Computed values

Compound & Symmetry & Functional & V/N [A^3/atom] & experiment \\
\hline
Hf2 Ir1 Pt5 & Pbam & r2SCAN & 15.9 & - \\
Al3 Au1 Cu2 Zr3 & P-62m & r2SCAN & 17.2 & - \\
BaCu2(PO4)2·H2O & P2_12_12_1 & r2SCAN+U & 11.5 & volume 11.44 Å³/atom (293 K, diffraction) \\
tetragonal spinel FeCr2O4 & - & r2SCAN+U & 10.6 & FeCr2O4 (Fd-3m): volume 10.50 Å³/atom (diffraction) \\
Pt6 Sb1 Zn1 & P4/mmm & r2SCAN & 15.6 & - \\
Cs4Bi2O5 & Cm & r2SCAN+rVV10 & 27.1 & - \\
Bi1 Mg2 & I4/mmm & r2SCAN & 25.1 & - \\
Cu2 Sr1 Zn2 & C2/c & r2SCAN & 19.5 & - \\